crystal; symmetry; case; functional; remark; result; expt.
MnFe5Sn2Ge2; Cm, monoclinic; ε = +3% along [100], all other strain components zero; DFT-PBE; -; "mean density of states in a window of roughly ±0.2 eV centred on EF 0.583 states/eV per atom; spin polarization ratio near the Fermi energy -5.98 %; largest local spin magnetic moment μ_spin 2.203 Bohr magnetons; E(ε) − E(0) 9.916 meV per atom; uniaxial stress (tension positive) 6.466 GPa"; -
ordered PbS0.5Se0.5; -; isolated sheet; DFT-HSE06; doubtful; electron affinity (EA) 2.7 eV; -
Sc2InN3; C2/m, monoclinic; [010], [100] shear strain component = +1.5%; DFT-PBEsol; -; "⟨dNN⟩ 2.236 angstrom; minimum first-shell distance around N 2.194 angstrom; longest N bond length in the first coordination shell 2.340 angstrom"; -
FePb2TaO6; Pmna, orthorhombic; -; DFT (LDA); not the ground state; "mean density of states in a window of roughly ±0.4 eV centred on EF 0.263 states/eV per atom; spin polarization ratio near the Fermi energy -42.16 %; largest local spin magnetic moment μ_spin 3.204 Bohr magnetons"; FePb2TaO6 (alloy, R3m): ordered moment 3.08 μB (for Fe, 10 K, neutron powder diffraction)
ZrNb3C4; R-3m, rhombohedral; -1.5% biaxial strain parallel to (0001); DFT-PBE; -; "mean density of states in a window of roughly ±0.2 eV centred on EF 0.326 states/eV per atom; E(ε) − E(0) 9.713 meV per atom; average in-plane stress (σxx + σyy)/2 (tensile > 0) -8.864 GPa"; -
SnPbSeTe; Pm; -; rVV10; -; volume per atom 33 Å³ per atom; -
LiPdSn2; Fm-3m, cubic; -; WC; -; "stiffness matrix element C44 19.15 GPa; Poisson's ratio νH in the Hill approximation 0.418; longitudinal sound speed in the polycrystalline material 3.567 km/s; isotropic aggregate VS 1.339 km/s; elastic Debye temperature θD 169.5 K"; -
GaAl2Sb2As; P3m1, trigonal; -; DFT (LDA); -; calculated band gap 0.0 eV; -
ordered Hf0.5Ti0.5O2; Pmc21, orthorhombic; -0.75% biaxial strain parallel to (100); DFT-PBEsol; -; conduction-band effective mass 1.54 m0; -
Li2PdO2; Immm, orthorhombic; +3% equibiaxial strain in (100), other strain components zero; DFT-PBE; without LO-TO splitting; top zone-centre optical mode 511 cm^-1; -
ScGe2SbTe5; P3m1, trigonal; -2.4% biaxial strain parallel to (0001); DFT-HSE06; -; calculated minimum direct band gap 0.644 eV; -
LiAlSi; P4/nmm, tetragonal; -; SevenNet-l3i5 (machine-learned potential); -; "stiffness matrix element C44 14.93 GPa; Poisson's ratio νH in the Hill approximation 0.305; longitudinal sound speed in the polycrystalline material 5.436 km/s; isotropic aggregate VS 2.878 km/s; elastic Debye temperature θD 365.6 K"; -
VSnS2Se2; P3m1, trigonal; -; MACE-MPA-0 (machine-learned potential); doubtful: it includes the strain energy of another functional's geometry; ΔEf -0.5 eV/atom; -
BaSrZrTiO6; Pmmm, orthorhombic; uniaxial strain ∥ [010]: -1.6%; CHGNet 0.3.0 (machine-learned potential); -; volume per atom 14 Å³ per atom; -
GeWTe8; P422, tetragonal; -; DFT-PBEsol; -; ΔEf 0.1 eV/atom; -
MgZr3; Pm-3m, cubic; -; PET-OMat-S (machine-learned potential); -; "G_VRH 36.04 GPa; isotropic Young's modulus in the Voigt–Reuss–Hill (VRH) scheme 92.53 GPa; stiffness matrix element C11 108.4 GPa; stiffness matrix element C12 52.83 GPa; stiffness matrix element C44 42.87 GPa"; -
AlB3As4; C2/m, monoclinic; -; GFN1-xTB (tight binding); -; mean density of states in a window of roughly ±0.4 eV centred on EF 0.323 states/eV per atom; -
tetragonal BaO2; -; uniaxial strain ∥ [100]: +1%; DFT-HSE06; -; calculated band gap 3.7 eV; -
Sr2TiPbO6; P4/mmm; -; MACE-MPA-0 (machine-learned potential); without LO-TO splitting; top zone-centre optical mode 721 cm^-1; -
Sn5STe4; I4/mmm; -1.5% uniaxial strain along [001]; DFT-PBE; -; "lattice constant a 4.470 angstrom; unit cell dimension c 31.02 angstrom; volumetric mass density 6.085 g/cm3; ⟨dNN⟩ 3.035 angstrom; minimum first-shell distance around Te 3.095 angstrom; longest Te bond length in the first coordination shell 3.273 angstrom"; -
Fe2Co3Pt3; P-4m2, tetragonal; uniaxial strain ∥ [001]: -1.2%; MACE-MPA-0 (machine-learned potential); -; "E(ε) − E(0) 1.056 meV per atom; uniaxial stress (tension positive) -2.099 GPa"; -
ordered Ga1.5Al0.5O3; R3, rhombohedral; +1% biaxial strain parallel to (0001); PBE0@PBE; -; calculated minimum direct band gap 5.286 eV; Ga1.5Al0.5O3 (alloy, monoclinic beta, C2/m): band gap 5.15 eV (film, XPS energy loss onset)
MgCrBO4; Ccc2, orthorhombic; -; DFT-r2SCAN; -; calculated lowest unoccupied minus highest occupied band energy on the Brillouin-zone sampling grid (can exceed the band gap, 0 if smaller than 0.1 eV) 1.84 eV; -
sphalerite-type CdTe; -; -; RPBE; without LO-TO splitting; top zone-centre optical mode 127 cm^-1; highest zone-centre phonon 141 cm⁻¹ (Raman scattering)